Calculated properties

orthorhombic OsB2 [Pmmn]
functional: vdW-DF-cx
volume: 9.2 Å³/atom
measured: volume = 9.18 Å³/atom (diffraction)

Tl3PS4 [Pnma, no. 62], using the r2SCAN-rVV10 relaxed structure
functional: an optimally tuned hybrid with spin-orbit coupling
theoretical band gap: 2.73 eV
measured: band gap = 2.0 eV (from S K emission and absorption edges, error 0.2 eV, X-ray emission and absorption)

KNb3O8 [Cmcm]
functional: vdW-DF-cx
remark: without LO-TO splitting
highest zone-center phonon frequency: 971 cm-1

hübnerite (MnWO4)
functional: revPBE
volume: 12.0 Å³/atom
measured: volume = 11.58 Å³/atom (diffraction)

ThSi2-type BaGe2
functional: r²SCAN-L
volume: 28.1 Å³/atom
measured: volume = 27.76 Å³/atom (diffraction)

Mn3O4 [I41/amd]
functional: r²SCAN+rVV10
theoretical band gap: 1.12 eV

hexagonal HfB2
functional: PBEsol
volume: 9.8 Å³/atom
measured: volume = 9.90 Å³/atom (diffraction)

ZrS3 [P21/m]
functional: r²SCAN+D3
volume: 20.8 Å³/atom

alpha-ZrSi [Pnma, no. 62]
functional: optB86b-vdW
lattice constant a: 6.998 Å
lattice constant b: 3.788 Å
lattice constant c: 5.307 Å
measured: a = 6.968, b = 3.778, c = 5.291 Å (diffraction, on the paper's own axes)

CuSe3Br [Pmna, no. 53]
functional: r²SCAN+rVV10
elastic constant C33: 63.6 GPa
elastic constant C44: 16.6 GPa
elastic constant C66: 11.3 GPa

C14 GdRu2
functional: optB88-vdW
net magnetic moment: 2.28 μB/atom
measured: saturation moment per atom = 2.1 μB (MgZn2 type, 0 K)

akimotoite (MgSiO3) [R-3, no. 148]
functional: HSE06
lattice constant a: 4.724 Å
lattice constant c: 13.562 Å
measured: a = 4.728, c = 13.559 Å (ilmenite type)

cubic perovskite KMnF3
functional: r²SCAN+rVV10
formation energy: -3.03 eV/atom

YbB6 [Pm-3m, no. 221]
functional: vdW-DF2
volume: 10.2 Å³/atom

C14 Laves phase NbFe2, at the r²SCAN equilibrium geometry
functional: RPA
cohesive energy: 5.25 eV per atom

Na3Li(SO4)2·6H2O [R3c, no. 161]
functional: r²SCAN+D4
elastic constant C33: 60.6 GPa
elastic constant C44: 15.0 GPa
elastic constant C66: 17.4 GPa